DFT results

compound, space group, method, remark, result, experimental value
paolovite (Pd₂Sn), -, r2SCAN meta-GGA, -, fraction of incident solar radiation absorbed by a flat surface 39 %; localised surface plasmon Q factor (−ε1/ε2) for 633 nm light 0.46; spectral reflectance at 633 nm 59 %; light transmittance τv of a layer of thickness 10 nm under daylight illumination 34 %, -
orthorhombic LiPbInSe₃, No. 63, r²SCAN+rVV10, -, ΔEf -0.8 eV per atom, -
tetragonal LiCd₂AsI₂, No. 119, HISS, -, band gap calculated with HISS 2.23 eV; theoretical Eg^dir − Eg (HISS) 0.20 eV, -
orthorhombic Sr₂PbSe₂S, No. 44, r²SCAN+rVV10, -, ρ 5.45 g/cm^3; energy of cohesion 4.41 eV per atom, -
paraelectric SbSI, Pnma, HSE06 hybrid DFT, -, theoretical minimum direct band gap 2.39 eV, "smallest direct gap = 1.88 eV (paraelectric, along c, 298 K, E parallel to c, absorption edge)"
hexagonal Ac₃MgAlS₇, No. 173, time-dependent r²SCAN, -, TDDFT principal electron energy-loss peak position 24.1 eV, -
orthorhombic Ga₄As₂Se₃, No. 44, HSE06 hybrid DFT, -, ΔEf -0.6 eV per atom, -
K4PdH4Te, I4/mmm, HSE06 hybrid DFT, -, theoretical minimum direct band gap 2.61 eV, -
tetragonal TeCl₄, No. 92, r2SCAN meta-GGA, -, electronic dielectric permittivity εel (r2SCAN meta-GGA) 4.14, -
CrB-type ZrSi, -, r2SCAN meta-GGA, -, "signed spin polarisation of the current (majority +, minority −) 0.0 %", -
orthorhombic RbKSe₃, No. 36, HSE06 hybrid DFT, -, theoretical Eg 1.6 eV, -
orthorhombic Pd₂B, No. 58, r2SCAN meta-GGA, -, mean atomic volume 13 Å³/atom, volume = 12.47 Å³/atom (diffraction)
double perovskite Ba₂ScSbO₆, -, "a calculation of effective masses (r²SCAN on HSE06's structure, without spin-orbit coupling)", -, effective hole mass mh* along the direction of smallest mass 2.00 mₑ; maximum eigenvalue of the hole effective-mass tensor 2.00 mₑ; VB1–VB2 splitting at the VBM 0.00 eV; minimum energy separation to the next conduction band for states near the CBM 0.92 eV; smallest separation ΔE_min to the next band for near-edge hole states 0.00 eV, -
monoclinic Rb₂W₄O₁₃, No. 14, r2SCAN meta-GGA, -, ΔEf -2.4 eV per atom, -
pyrite-type RuS₂, -, r2SCAN meta-GGA, -, electronic dielectric permittivity εel (r2SCAN meta-GGA) 14.48, -
Nb3WS8, R3m, optB86b-vdW, -, ΔEf -1.1 eV per atom, -
monoclinic NaBe₂(BO₃)F₂, No. 4, "r²SCAN, of the electrons alone, at long wavelengths", -, refractive index (RI) 1.474; birefringence Δn 0.085, -
epsilon-Ti₂N, -, r²SCAN+rVV10, -, fraction of incident solar radiation absorbed by a flat surface 47 %; localised surface plasmon Q factor (−ε1/ε2) for 633 nm light 0.00; spectral reflectance at 633 nm 49 %, -
PbF2, P-62m, r2SCAN meta-GGA, -, ΔEf -2.5 eV per atom, "PbF2 (alpha, Pnma): formation enthalpy = -676.97 kJ/mol (298.15 K)"
rhombohedral Cs₂Ag₃BH₄, No. 160, "r²SCAN+rVV10, from the optical spectrum", -, plasma frequency of the conduction electrons 2.72 eV, -
orthorhombic CuC₂N₃, No. 63, "r²SCAN, of the electrons alone", -, birefringence Δn 0.918; refractive index (RI) 2.097, -
hexagonal LaMgCd, No. 187, DFT (PBEsol), -, ρ 5.87 g/cm^3; total density of states (TDOS) at EF 0.78 per eV per atom, -
tetragonal CaMo₂Al₄, No. 139, r2SCAN meta-GGA, -, magnetization M 0.0 μ_B/atom, -
KTiO2, R-3m, DFT (PBEsol), -, magnetization M 0.0 μ_B/atom, -
KNaAl2Si2O8, P1, r2SCAN meta-GGA, without LO-TO splitting, ω_max(Γ) 1085 cm^-1, -
hexagonal Sc₂TlC, No. 194, r2SCAN meta-GGA, -, "electron-phonon resistivity at room temperature along the direction of highest conductivity 9.34 μΩ cm; maximum-to-minimum directional resistivity ratio 84.49; phonon contribution to the resistivity at 77 K (Ziman formula, r2SCAN meta-GGA) 2.97 μΩ cm; phonon-limited (1/ρ)(dρ/dT) at room temperature from r2SCAN 0.35 % per K; Drude relaxation time at room temperature (r2SCAN) 24.7 fs; intraband plasma energy at the r2SCAN level 3.77 eV", -
rhombohedral CsGaI₃, No. 166, r²SCAN+rVV10, -, magnetization M 0.0 μ_B/atom, -
monoclinic Hg₃TiMoO₂F₈, No. 7, r2SCAN meta-GGA, -, ΔEf -2.4 eV per atom, -
hexagonal LiCdGa, No. 194, r2SCAN meta-GGA, -, fraction of incident solar radiation absorbed by a flat surface 27 %; localised surface plasmon Q factor (−ε1/ε2) for 300 nm light 2.00; spectral reflectance at 300 nm 76 %; light transmittance τv of a layer of thickness 10 nm under daylight illumination 18 %, -
tetragonal Fe₂IrPt, No. 139, "r²SCAN, from the Fermi surface", -, mean plasma energy ħω_p 4.72 eV, -
KNa2VO4, I-42m, HSE06 hybrid DFT, -, theoretical minimum direct band gap 5.55 eV, -
cubic Tl₂SiCl₆, No. 225, r²SCAN+rVV10, -, mean atomic volume 24 Å³/atom, -